r2SCAN meta-GGA predicts that YF3 (yttrium fluoride) (P6_3/m) has a volume of 13.3 Å³ per atom. Experiment gives YF3 (Pnma) a volume of 11.95 Å³/atom (diffraction).
r2SCAN meta-GGA gives PdB2O4 (I-42d) a volume of 9.3 Å³ per atom. In the lab, PdB2O4 (I-42d) shows a volume of 9.24 Å³/atom (diffraction).
r2SCAN meta-GGA gives Nd3CoGaSe7 (P63) a volume of 24.9 Å³ per atom.
r2SCAN meta-GGA gives LaScGeO5 (C2/c) a volume of 13.5 Å³ per atom.
r2SCAN meta-GGA gives CeCdAsO (P4/nmm) a volume of 20.3 Å³ per atom. In the lab, it shows a volume of 20.05 Å³/atom (diffraction).
r2SCAN meta-GGA predicts that Na3VOS3 (Cmc21) has a volume of 21.0 Å³ per atom. In the lab, it shows a volume of 21.18 Å³/atom (diffraction).
r2SCAN meta-GGA gives Y2Ag2Se3S (Cm) a volume of 23.9 Å³ per atom.
r2SCAN meta-GGA predicts that Cu2HgSiSe4 (I-42m) has a volume of 22.5 Å³ per atom.
r2SCAN meta-GGA predicts that SrBiO(AsO4) (P-1) has a volume of 15.8 Å³ per atom.
r2SCAN+rVV10 gives Ba4BiPO (I4mm) a volume of 34.6 Å³ per atom.
r2SCAN+rVV10 predicts that NiBi2 (C2/m) has a volume of 23.5 Å³ per atom.
r2SCAN+U predicts that FeGaF6 (R-3) has a volume of 12.1 Å³ per atom.
r2SCAN+rVV10 gives K2PdAs2 (Cmcm) a volume of 27.4 Å³ per atom.
r2SCAN meta-GGA gives La5Ta2O12 (C2/m) a volume of 15.6 Å³ per atom.
r2SCAN+rVV10 gives Tl2PtCl6 (thallium hexachloroplatinate) (Fm-3m) a volume of 25.3 Å³ per atom. In the lab, it shows a volume of 25.79 Å³/atom (diffraction).
r2SCAN meta-GGA predicts that RbSc(SeO3)2 (P6_3mc) has a volume of 16.8 Å³ per atom. When it is measured, the volume is 16.57 Å³/atom (298 K, diffraction).